the (11-20) trigonal Al3CuNi surface (P-3m1) (d_slab = 6.1 Å) was studied in GGA-PBEsol, where its workfunction equals 4.75 eV. the (100) MnP-type IrSi surface (Pnma) (d_slab = 11.1 Å) was studied in r²SCAN+SOC, where its workfunction equals 5.07 eV. Experimentally, IrSi (Pnma) has a work function of 5.08 eV (photoemission in UHV).